DFT results

Q: What does DFT (r2SCAN) give for cubic ordered Hg0.75Zn0.25S (P-43m, #215) (P-42m order)?
A: The energy relative to the ordered P-43m structure is 0.000 meV per atom.

Task: estimate the DFT (r2SCAN) result for tetragonal CoGeNi (I4mm, #107) (remark: doubtful).
Answer: enthalpy of formation 0.04 eV atom⁻¹

Task: estimate the rev-vdW-DF2 result for hexagonal HgP2 (P63/mmc, #194) (+1% biaxial strain in the (0001) plane).
Answer: average volume per atom 23.0 Å^3/atom

In experiments on ClCoLaNb2O7 (P4/mmm), the ordered moment is 3.5 μB (for Co, neutron powder diffraction).
Q: What does DFT-PBEsol give for tetragonal ClCoLaNb2O7 (P4/mmm, #123)?
A: The density of states within about 0.4 eV of the Fermi energy is 0.327 states/eV per atom, the spin polarisation near the Fermi level is -81.67 % and the largest on-site spin moment is 2.539 μ_B.

Q: What does SOGGA11 give for HfMnIrRh (F-43m)?
A: The bulk modulus B_0 is 181 GPa.

Q: What does r2SCAN+D3(BJ) give for monoclinic PdPt5S12 (C2/m, #12) (+1.6% uniaxial strain along [100], other dimensions held)?
A: The ⟨d_NN⟩ is 2.389 Å, the shortest Pd–neighbor distance in the first coordination shell is 2.394 Å and the longest Pd–X distance (X = first-shell neighbor) is 2.402 Å.

Q: What does r2SCAN+D3(BJ) give for HfNbPtS6 (P3m1) (+2% uniaxial strain along [11-20], other dimensions held)?
A: The density of states within about 0.2 eV of the Fermi energy is 0.269 states/eV per atom, the strain energy E_s is 3.957 meV per atom and the tension-positive uniaxial stress is 3.262 GPa.

Q: What does optB88-vdW give for rhombohedral FeS6Sc3 (R-3, #148)?
A: The density of states within about 0.4 eV of the Fermi energy is 0.453 states/eV per atom, the spin polarisation near the Fermi level is -55.98 % and the largest on-site spin moment is 3.515 μ_B.

Q: What does PET-OMat-S (machine-learned potential) give for Mg4PtPdGe2 (P-6m2)?
A: The enthalpy of formation is -0.49 eV atom⁻¹.

Task: estimate the WC result for Y3PdLi2 (P4/mmm) (remark: doubtful: it includes the strain energy of another functional's geometry).
Answer: enthalpy of formation -0.20 eV atom⁻¹

When O2W (P21/c) is measured, the volume is 11.09 Å³/atom (diffraction).
Q: What does WC give for rutile O2W?
A: The average volume per atom is 11.0 Å^3/atom.

As measured, C20H12N4S4 (C2/c) at ambient pressure has a volume of 11.37 Å³/atom (293 K, diffraction).
Q: What does r2SCAN+D3(BJ) give for monoclinic C20H12N4S4 (C2/c, #15) (at 2 GPa)?
A: The average volume per atom is 9.8 Å^3/atom.

Q: What does DFT (LDA) give for triclinic AsIS (P-1, #2)?
A: The calculated VBM–CBM gap is 1.30 eV.

Task: estimate the hybrid DFT (HSE06) result for LuAu2 (P6/mmm) (+2.4% uniaxial strain along [0001]).
Answer: average volume per atom 21.4 Å^3/atom

Q: What does DFT-PBEsol give for BaHgIn (C2/m)?
A: The average volume per atom is 30.6 Å^3/atom.

Task: estimate the DFT (LDA) result for monoclinic Au2La3Pb4 (C2/m, #12).
Answer: density of states within about 0.2 eV of the Fermi energy 0.481 states/eV per atom